First-principles data

CsMgAuS2 (Cmme) by HSE → computed minimum direct band gap 3.04 eV
tetragonal barium molybdate by r²SCAN → computed minimum direct band gap 4.51 eV; vs expt.: optical gap = 4.5 eV (scheelite, powder, ball-milled 5 h at 500 rpm, crystallite size 24 nm, UV-Vis absorption)
tricalcium uranate (R3) by r²SCAN → computed minimum direct band gap 2.52 eV
Li3ZnInSi2 (P63mc) by HSE → computed minimum direct band gap 1.08 eV
KInSiS4 (I-4) by HSE → computed minimum direct band gap 4.24 eV
Sr2EuSnS4 (Cmmm) by HSE → computed minimum direct band gap 1.91 eV
Dy2O3 (R-3c) by HSE (remark: 4f levels left out) → computed minimum direct band gap 6.13 eV; vs expt.: Dy2O3 (Ia-3): band gap = 4.9 eV (optical edge)
ferrous oxide (P42/mmc) by r2SCANh → computed minimum direct band gap 1.06 eV, crystallographic density Dx 5.02 g/cm^3; vs expt.: FeO (wüstite, NaCl type, Fm-3m): density = 5.7 g/cm³ (iron-deficient Fe1-xO)
CsCdClF2 (P4/mmm) by r²SCAN → computed minimum direct band gap 4.11 eV
sulvanite copper niobium sulfide by HSEsol → computed minimum direct band gap 3.17 eV, crystallographic density Dx 4.17 g/cm^3, energy above the lowest-energy combination of other phases -58 meV/atom
Li2BaTe2 (Pnma) by HSE → computed minimum direct band gap 2.43 eV
CsZnFeSe3 (Ama2) by r2SCAN+rVV10 → computed minimum direct band gap 1.21 eV
NaTlCl2 (R-3m) by HSE → computed minimum direct band gap 4.56 eV
Ba4P2Te (R-3m) by HSE → computed minimum direct band gap 2.02 eV
potassium chromium disulfide (R-3m) by HSE → computed minimum direct band gap 2.90 eV
Co(VO)2(PO4)2·4H2O (I4/m) by r2SCAN+U → computed minimum direct band gap 2.40 eV
NbVF6 (I4/m) by GGA-PBE → computed minimum direct band gap 0.10 eV
La2MoO6 (C2/c) by GGA-PBE → computed minimum direct band gap 3.17 eV; vs expt.: La2MoO6 (I-42m): band gap = 3.65 eV (powder, absorption edge from reflection spectrum)
Cs2CuSbCl6 (Fm-3m) by HSEsol → computed minimum direct band gap 2.88 eV, computed SOC-corrected band gap 1.63 eV, crystallographic density Dx 4.03 g/cm^3, energy above the lowest-energy combination of other phases 26 meV/atom; vs expt.: Cs2CuSbCl6 (double perovskite, Fm-3m): optical gap = 1.5 eV (film, 298 K, direct, UV-Vis Tauc plot)
beta-lithium aluminium hydride by HSE → computed minimum direct band gap 5.08 eV
lithium iodate (R-3) by r2SCAN+rVV10 → computed minimum direct band gap 3.94 eV
Ba2In6Se11 (P1) by HSE → computed minimum direct band gap 2.03 eV
KYSiS4 (P21) by HSE → computed minimum direct band gap 3.92 eV
KNiF4 (Cmcm) by r2SCAN+U → computed minimum direct band gap 0.76 eV